Calculated properties

U2Nb [P6/mmm] by r²SCAN => a 4.821 Å, lattice constant c 2.836 Å, density 16.55 g cm⁻³, mean nearest-neighbor separation 2.801 Å
R-phase TiNi [P-3] by r²SCAN => a 7.212 Å, lattice constant c 5.329 Å, density 6.634 g cm⁻³, mean nearest-neighbor separation 2.464 Å, minimum distance from Ni to its nearest neighbors 2.387 Å, maximum first-shell Ni–neighbour separation r_max 3.040 Å [experiment: a = 7.341, c = 5.27 Å (diffraction); TiNi (high-temperature phase, Pm-3m): density = 6.45 g/cm³ (Nitinol, near-equiatomic)]
monoclinic CdSn2MgTe4 [P2/m] by GGA-PBEsol => a 7.429 Å, b 4.380 Å, lattice constant c 7.550 Å, density 6.350 g cm⁻³, mean nearest-neighbor separation 3.023 Å, cell angle beta (conventional cell) 109.7 degrees
2H-NbS2, -1% uniaxial strain along [11-20] by GFN1-xTB (tight binding) (remark: doubtful: this method may have relaxed the cell to another structure than the given one) => N(E) within ~0.2 eV of EF 1.367 states/eV per atom, E_strain -0.585 meV/atom, longitudinal stress in uniaxial tension (+) or compression (−) -0.539 GPa
hexagonal CuCo3LuC [P6/mmm], +0.8% uniaxial strain along [0001] by r²SCAN => volume per atom 11.7 A^3/atom
cubic ZrGe [F-43m] by LAK (remark: doubtful: it includes the strain energy of another functional's geometry) => formation energy per atom 0.20 eV/atom
rhombohedral AlGaIn5N7 [R3m] by MS0 => calculated minimum direct band gap 0.772 eV
C10H24Cu2N4O8 [P-1], at 4 GPa by MVS (remark: not the ground state; doubtful) => me* 2.72 m_e